1. β-ruthenium tetraphosphide: vdW-DF-cx E_f -0.5 eV/atom
2. CdSb in Pbca, on the r2SCAN+rVV10 structure: r2SCAN0 computed Eg 1.3 eV [experimental value: band gap 0.45 eV (298 K)]
3. NaBa4Sb3O12 in Im-3m: r2SCAN+rVV10, corrected for spin-orbit coupling computed Eg 2.6 eV
4. Fe2BP3O12 in P63/m: vdW-DF-cx E_f -2.0 eV/atom
5. rock-salt PbSe in Fm-3m: PBE+D3 mean atomic volume 29 Å^3/atom [experimental value: volume 28.67 Å³/atom (298 K, diffraction)]
6. β-iron(II) sulphate: DFT-LDA E_f -1.4 eV/atom [experimental value: FeSO4 (Cmcm): formation enthalpy -928.85 kJ/mol (298 K)]
7. YCo3B2 in P6/mmm: MS2 longitudinal wave velocity vl 7.25 km s⁻¹, speed of sound (shear) 4.38 km s⁻¹, Debye characteristic temperature 653 K [experimental value: Debye temperature 573 K (calorimetric, specific heat)]
8. BaCu2GeS4 in P3121: rev-vdW-DF2 mean atomic volume 22 Å^3/atom [experimental value: BaCu2GeS4 (P31): volume 21.65 Å³/atom (diffraction)]
9. LaVO4 in P21/c: BEEF-vdW unit-cell edge length a 6.806 Å, cell length b 7.369 Å, lattice constant c 8.504 Å, angle between the a and c axes 125.67 deg [experimental value: b = 7.276, c = 6.717 Å (monoclinic monazite, 300 K, P21/n setting, powder XRD, on the paper's own axes)]
10. In2BP3O12 in P63/m: AM05 unit-cell edge length a 8.274 Å, lattice constant c 7.835 Å [experimental value: a = 8.17, c = 7.737 Å (293 K, diffraction)]
11. yttrium gallium garnet (YGG): revPBE+D3 high-frequency relative permittivity 4.14 [experimental value: electronic permittivity 3.72 (garnet)]
12. cadmium dichloride (CdCl2) in R-3m, on the r2SCAN+rVV10 structure: evGW0 computed smallest valence-to-conduction band separation at the same k-point 6.41 eV [experimental value: band gap 6.4 eV (single crystal, near-normal-incidence reflectance)]
13. chalcopyrite silver indium ditelluride: HSE06 hybrid DFT unit-cell edge length a 6.531 Å, lattice constant c 12.829 Å [experimental value: a = 6.43, c = 12.59 Å (chalcopyrite)]
14. Cd3As2 in I41/acd: PBE+D3 computed Eg 0.0 eV [experimental value: optical gap 0.2 eV (5 K, infrared reflectivity)]
15. pyrite-type manganese ditelluride: DFT (PBE) unit-cell edge length a 6.614 Å [experimental value: a = 6.95 Å (C2 (pyrite type), diffraction)]
16. CsTi3Bi5 in P6/mmm, on the r2SCAN+rVV10 structure: RPA (remark: Reuss's bound; only a stand-in for this quantity) bulk modulus B0 24 GPa